Q: What does BEEF-vdW give for a substitutional B impurity at the Ga site (B_Ga) (site 2 of 2) in CaGa4O7 in C2/c, No. 15 (1 of 16 replaced) (remark: doubtful: it includes the strain energy of another functional's geometry)?
A: The substitutional energy is -0.40 eV.

Q: What does r2SCAN give for the Y2RhAl4Ge2(101) surface in I4/mmm, No. 139 (film thickness 8.1 Å)?
A: The average nearest-neighbor distance ⟨dNN⟩ is 2.636 Å, the film thickness t from the outermost nuclear positions is 7.371 Å and the min. internuclear distance is 2.472 Å.

Q: What does r2SCAN give for BaCaPb4 in Pnma?
A: The calculated electronic band gap is 0.00 eV.

Q: What does HSE06 give for a substitutional Cl impurity at the O site (Cl_O) in ScInO3 in R-3, No. 148 (16.7% Cl-doped) (remark: doubtful: the run may have ended in a false, metastable or unconverged electronic or spin state)?
A: The calculated largest eigenvalue gap in the neighborhood of the Fermi level is 2.816 eV, the net spin magnetic moment per cell is 0.033 Bohr magnetons and the largest atomic spin magnetic moment is 0.015 Bohr magnetons.

Task: estimate the PBEsol result for the (11-20) surface of BaSrAg2Zn2 in P-3m1 (4.6 Å film).
Answer: work function Φ 3.20 eV

Task: estimate the MS0 result for Sb substituting for Te (4-fold site) in K6InTe4Cl in P63mc (1 in 8).
Answer: calculated largest eigenvalue gap in the neighborhood of the Fermi level 1.789 eV and calculated energy gap between occupied and unoccupied states 0.000 eV

Q: What does LDA give for the (010) surface of WMo2Ge6 in Fmmm (8.2 Å film)?
A: The near-Fermi-level density of states (DOS, window half-width ≈ 0.2 eV) is 0.722 states/eV per atom.

Q: What does HSE06 give for the Cd4S3Te(010) surface in Cm, No. 8 (film thickness 4.2 Å)?
A: The average nearest-neighbor distance ⟨dNN⟩ is 2.499 Å, the film thickness t from the outermost nuclear positions is 3.612 Å and the min. internuclear distance is 2.461 Å.

Task: estimate the r2SCAN+D3(BJ) result for the Bi2InO4F(010) surface in C2/m, No. 12 (film thickness 5.1 Å).
Answer: surface formation energy 1.36 J/m2

Q: What does HSEsol give for a neutral Ni-on-Si antisite defect (Ni_Si) in Mg2Ni3Si Laves phase (24-atom supercell)?
A: The near-Fermi-level density of states (DOS, window half-width ≈ 0.4 eV) is 0.371 states/eV per atom.

Q: What does r2SCAN give for a neutral Cr monovacancy (V_Cr) in Hf2CrIn in P4/mmm, No. 123 (32-atom supercell, elemental reference states)?
A: The defect formation energy is 0.90 eV.

Task: estimate the HSE06 result for a neutral Ca-on-Zr antisite defect (Ca_Zr) in CaZrCu2 in P4/mmm, No. 123 (32-atom supercell, elemental reference states) (remark: doubtful: it includes the strain energy of another functional's geometry).
Answer: defect formation energy 0.20 eV

Q: What does PBEsol give for a substitutional Cd impurity at the Au site (Cd_Au) in Sr3Pt7Au2 in C2/m, No. 12 (1 of 6 replaced)?
A: The substitutional energy is -0.13 eV.

Q: What does r2SCAN give for GdCu2Ge2 in I4/mmm, No. 139 (remark: doubtful: it includes the strain energy of another functional's geometry)?
A: The formation energy from the elements is -0.54 eV atom⁻¹.

Task: estimate the BEEF-vdW result for the (11-20) surface of Ti2GaN in R3m (5.9 Å film).
Answer: work function Φ 3.52 eV

Q: What does LDA give for a 2D sheet of WMoSTe3 in P21/m, No. 11 (number of layers: 2)?
A: The calculated electronic band gap is 0.65 eV.

Q: What does r2SCAN give for MgHg2ZnS4 in R3m?
A: The calculated largest eigenvalue gap in the neighborhood of the Fermi level is 0.967 eV and the calculated energy gap between occupied and unoccupied states is 0.967 eV.

Task: estimate the LDA result for the MgZrSb2(10-10) surface in P-3m1, No. 164 (film thickness 3.5 Å).
Answer: near-Fermi-level density of states (DOS, window half-width ≈ 0.2 eV) 0.855 states/eV per atom

Task: estimate the r2SCAN result for the (11-20) surface of CsHgTlCl6 in P312 (13.7 Å film).
Answer: surface formation energy 0.09 J/m2

Task: estimate the PET-OMat-S (machine-learned potential) result for BaCaZnBi2 in Cmc21, No. 36.
Answer: formation energy from the elements -0.70 eV atom⁻¹

Q: What does PBEsol give for a substitutional Al impurity at the Ga site (Al_Ga) in Ta4GaP in P4/mcc, No. 124 (1 of 4 replaced)?
A: The substitutional energy is 0.31 eV.

Q: What does HSE06+D3(BJ) give for Sc substituting for Ga in GaS in R-3m (1 in 14)?
A: The calculated largest eigenvalue gap in the neighborhood of the Fermi level is 2.016 eV and the calculated energy gap between occupied and unoccupied states is 2.016 eV.
In the lab, GaS (3-layer polytype, R-3m) shows a band gap of 2.55 eV (film, room-temperature photoluminescence).

Task: estimate the r2SCAN result for the IrPdZnSn(100) surface in I-4m2, No. 119 (film thickness 6.2 Å).
Answer: work function Φ 4.54 eV

Task: estimate the OFR2 result for ScHf4Rh5 in P4/mmm, No. 123 (remark: doubtful: it includes the strain energy of another functional's geometry).
Answer: formation energy from the elements -0.88 eV atom⁻¹

Task: estimate the r2SCAN result for Mg2Zn5FeSe4Te4 in P3m1, No. 156 (pair in the far arrangement).
Answer: calculated largest eigenvalue gap in the neighborhood of the Fermi level 0.616 eV and calculated energy gap between occupied and unoccupied states 0.000 eV

Q: What does vdW-DF2 give for Ca2Hg2Zn3S7 in Cm, No. 8 (remark: doubtful: it includes the strain energy of another functional's geometry)?
A: The formation energy from the elements is -0.99 eV atom⁻¹.

Task: estimate the PBEsol result for La6GeTe5 in C2/m, No. 12 (remark: without LO-TO splitting).
Answer: top zone-centre optical mode 164 cm^-1

Task: estimate the r2SCAN result for WAlO4 in P21/c, No. 14.
Answer: formation energy from the elements -2.56 eV atom⁻¹

Q: What does WC give for a substitutional Ge impurity at the P site (Ge_P) (site 1 of 2) in BaCoP2O7 in P-1, No. 2 (1 of 12 replaced)?
A: The net spin magnetic moment per cell is 19 Bohr magnetons and the largest atomic spin magnetic moment is 2.657 Bohr magnetons.

Task: estimate the HSE06 result for the Sc4CoPd2Zn(10-10) surface in R-3m, No. 166 (film thickness 4.0 Å).
Answer: work function Φ 3.02 eV

Task: estimate the PBEsol result for KTlSe3 in Cmc21, No. 36.
Answer: V/N 28.1 Å³/atom

Task: estimate the HSE06+D3(BJ) result for Cl substituting for Te (site 2 of 2) in In4Te2SeS in R3m (1 in 8) (remark: doubtful).
Answer: calculated largest eigenvalue gap in the neighborhood of the Fermi level 0.712 eV